[DFT (PBE)] Cs6BiSb (P4/mmm, No. 123): formation energy referenced to the Fm-3m phases of Cs3Sb and Cs3Bi = 0.674 meV/atom
[DFT-LDA] YPtCd, (110) film, about 8 Å thick: electron work function = 4.09 eV
[LAK] dimagnesium plumbide (Mg2Pb) (P-3m1, No. 164): D(E) averaged from about 0.4 eV below to about 0.4 eV above EF = 0.357 states/eV per atom
[DFT (PBEsol)] MgSiO3 (C2/m), Al substituting for Si, 25% Al: lattice parameter a = 10.74 angstrom, lattice constant b = 2.813 angstrom, cell length c = 6.312 angstrom, mean separation between the doped site and its nearest neighbour (NN) = 1.785 angstrom, relative variation of the volume per atom = 0.675 %
[rev-vdW-DF2] RuFeCl6 (R3): heat of formation = -0.77 eV per atom
[RPBE] TiMoC(11-20) slab (P3m1, No. 156), 6.0 Å film (remark: doubtful: it includes the strain energy of another functional's geometry): surface energy per unit area = 2.94 J/m²
[GFN1-xTB (tight binding)] ordered In0.5Ga0.5N (Pmn21, No. 31): volume = 14.9 Å³ per atom
[DFT (PBEsol)] CsBaI3 (Pnma, No. 62): volume = 47.9 Å³ per atom
[B3LYP] YScInN3 (P3m1), neutral Y vacancy, 24-atom cell (remark: doubtful: the moment doesn't fit the electron count, so bands are partly filled on this k-mesh): calculated maximum gap around the Fermi energy = 1.684 eV, calculated occupied-unoccupied gap = 0.000 eV, net μ_spin per cell = 1.5 Bohr magnetons, largest on-site spin moment = 0.318 Bohr magnetons
[DFT (PBEsol)] WRu3(0001) slab (P63/mmc, No. 194), 6.5 Å film: electron work function = 4.96 eV
[vdW-DF-C09] L12 MnZn3 (Pm-3m), neutral H interstitial, 32-atom cell, Mn-rich (remark: not the ground state; doubtful: it includes the strain energy of another functional's geometry): defect formation enthalpy ΔHf = 0.14 eV
[PBE+D3(BJ)] Bi3SbTe6 (Cm, No. 8): heat of formation = -0.20 eV per atom
[PBE+rVV10L+U] ordered W0.5Mo0.5STe (P-6m2, No. 187), Re substituting for Mo (Re_Mo), under -1.6% of biaxial strain in the (0001) plane (on the ordered crystal's own axes), 1 in 4 (remark: doubtful): net μ_spin per cell = 0.252 Bohr magnetons, largest on-site spin moment = 0.132 Bohr magnetons
[DFT (PBEsol)] ordered Sc0.75In0.25N (R-3m, No. 166), neutral vacant In site (Va_In), 32-atom cell, from the pure elements: defect formation enthalpy ΔHf = 4.88 eV
[DFT (PBEsol)] CoCu2Al (P4mm, No. 99), Au substituting for Cu (Au_Cu) (next to 2 Al, 4 Co and 8 Cu), 1 in 16: D(E) averaged from about 0.4 eV below to about 0.4 eV above EF = 0.566 states/eV per atom, spin polarization near the Fermi level = -3.87 %, net μ_spin per cell = 1.974 Bohr magnetons, largest on-site spin moment = 0.273 Bohr magnetons
[DFT (PBE)] ZrTiC2 (Pmmn), (010) surface, 4.5 Å film (remark: doubtful: it includes the strain energy of another functional's geometry): surface energy per unit area = 1.57 J/m²
[PBE+D3(BJ)] BiSbSeTe2 (R3m), sheet, 1 layer: mean nearest-neighbour distance = 2.970 angstrom, z_max − z_min of the atomic positions = 7.358 angstrom, lattice parameter a = 4.213 angstrom
[DFT (PBE)] Hf6ZrMoN4 (Imm2, No. 44): heat of formation = -1.13 eV per atom
[PBE+D3(BJ)] BiSb3SeTe5 (Cm, No. 8), neutral Te on the Sb site (Te_Sb) (site 2 of 3), 30-atom cell, from the pure elements: defect formation enthalpy ΔHf = 0.87 eV
[DFT-LDA] beta-YPS(110) slab, 16.1 Å film: ionization potential (IP) = 6.67 eV
[MACE-MPA-0 (machine-learned potential)] Pb2TiSnO6 (Fm-3m, No. 225): volume = 13.3 Å³ per atom
[WC] InAlO3(11-20) slab (R3m, No. 160), 4.9 Å film: ionization potential (IP) = 6.13 eV
[B3LYP] ordered Mg0.5Zn0.5WO4 (P2, No. 3), Ta substituting for W (Ta_W) (site 2 of 2), 1 in 4: calculated occupied-unoccupied gap = 0.000 eV, net μ_spin per cell = 1 Bohr magnetons, largest on-site spin moment = 0.150 Bohr magnetons
[r2SCAN meta-GGA] Mn3Sn (P63/mmc, No. 194) (remark: doubtful): D(E) averaged from about 0.2 eV below to about 0.2 eV above EF = 0.934 states/eV per atom, spin polarization near the Fermi level = -15.07 %
[PBE+D3(BJ)] TaMo2S5Se (Cm, No. 8): volume = 17.9 Å³ per atom
[DFT (PBEsol)] FeIr2Ni4Ge (Pmmm), Cu substituting for Ni, under -0.5% of biaxial strain in the (100) plane (on the ordered crystal's own axes), 25% Cu: D(E) averaged from about 0.4 eV below to about 0.4 eV above EF = 0.857 states/eV per atom, spin polarization near the Fermi level = -20.10 %, net μ_spin per cell = 4.842 Bohr magnetons, largest on-site spin moment = 2.870 Bohr magnetons
[DFT (PBEsol)] molybdenum digermanide (MoGe2), slab cut parallel to the (001) plane, about 8 Å thick, with Al for the outermost Ge: electron work function = 3.43 eV
[DFT (PBE)] diamond-cubic germanium(001) slab (Fd-3m, No. 227), 11.5 Å film, hydrogen-capped: electron affinity χ = 3.93 eV
[DFT-LDA] SrH4O3 (Pmc21, No. 26), Y substituting for Sr (Y_Sr), 1 in 4: energy of substitution = 1.03 eV
[DFT (PBEsol)] GaSi5N8 (P-1, No. 2), far pair (remark: doubtful: it includes the strain energy of another functional's geometry): energy change ΔE on forming the pair from isolated defects = -0.189 eV
[DFT-LDA] theta-Al2Cu (I4/mcm), neutral Al-on-Cu antisite, 24-atom cell: D(E) averaged from about 0.4 eV below to about 0.4 eV above EF = 0.305 states/eV per atom
[r2SCAN meta-GGA] double perovskite tricalcium tungstate: lattice parameter a = 5.545 angstrom, lattice constant b = 5.834 angstrom, cell length c = 9.719 angstrom, volumetric mass density = 5.126 g/cm³, mean nearest-neighbour distance = 2.045 angstrom, β (conventional cell) = 124.5 degrees; vs observed: a = 5.54, b = 5.79 Å (powder XRD, on the paper's own axes)